Simulation summary

We ran r2SCAN+U on SrV4O9 (space group P4/n) and found that its average volume per atom is 13.3 A^3/atom. Measurements on it find a volume of 13.19 Å³/atom (diffraction).

We ran r²SCAN on the (110) surface of Bi8SiF6 (space group P422) and found that its γ_surf is 0.14 J m⁻².

We ran LDA on Pd2Be3B (space group R-3m) and found that its average volume per atom is 9.2 A^3/atom.

When AgAlS2 (space group P3m1) is calculated with r2SCAN+rVV10, the net magnetic moment μ is 0.00 Bohr magnetons per atom.

We ran r2SCAN+D4, at 0 K, by one route on BiSeBr (bismuth selenobromide) (space group Pnma) and found that its spontaneous polarization is 0 μC/cm².

We ran HSE on Ga3N5Sr3 (space group P-1) and found that its average volume per atom is 15.3 A^3/atom.

When B2O6ScTi (space group P2/c) is calculated with HSE, the average volume per atom is 9.7 A^3/atom.

We ran r2SCAN+rVV10 on Ag2CuSe4Ta (space group P-42m) and found that its ΔEf is -0.48 eV/atom.